Calculated properties

[r2SCAN] NdSH [P4/nmm]: largest spin moment on one atom = 2.716 μB
[LDA] RbMnSb [P4/nmm]: largest spin moment on one atom = 3.625 μB; vs measured: ordered moment = 4.22 μB (for Mn, at 9.9 K, by neutron diffraction)
[LDA] CrTeBr [C2/m]: largest spin moment on one atom = 3.042 μB
[LDA] Ta2CrMn3 [R-3m], magnetic moments in a 120° arrangement: largest spin moment on one atom = 0.000 μB
[LDA] BaNi4InO7 [F-43m], parallel spins: largest spin moment on one atom = 0.897 μB
[r2SCANh] GdCuOSe [P4/nmm]: largest spin moment on one atom = 6.779 μB
[PBEsol+SOC] NpNi2Ge2 [P4/mmm]: largest spin moment on one atom = 3.133 μB, largest orbital moment on one atom, in size = 3.249 μB
[HSE06] MoPt2S6 [C2/m]: largest spin moment on one atom = 1.786 μB